DFT results

When RhCrAs$_{2}$ (space group Pmn2$_{1}$) is calculated with DFT-r2SCAN, the mean atomic volume is 15.8 Å3/atom.
When BiIn$_{2}$Ba$_{5}$ (space group I4/mcm) is calculated with DFT-r2SCAN, the mean atomic volume is 44.6 Å3/atom.
We ran r2SCAN+rVV10 on PtY$_{5}$Sb$_{2}$ (space group Pnma) and found that its mean atomic volume is 27.1 Å3/atom.
We ran DFT-r2SCAN on Ti2ReHg (space group P4/mmm) and found that its mean atomic volume is 16.7 Å3/atom.
When AgHg2O2(NO3) (space group Pnma) is calculated with r2SCAN+rVV10, the mean atomic volume is 14.0 Å3/atom. Measurements on AgHg2O2(NO3) (Pnma) find a volume of 14.63 Å³/atom (diffraction).
We ran DFT-r2SCAN on TaMgBiO$_{5}$ (space group P2$_{1}$/c) and found that its mean atomic volume is 15.1 Å3/atom.
We ran r2SCAN+U on Bi2CoPd3O8 (space group P-1) and found that its mean atomic volume is 12.2 Å3/atom.
We ran DFT-r2SCAN on magnesium zirconium trioxide (space group Pnma) and found that its mean atomic volume is 11.5 Å3/atom.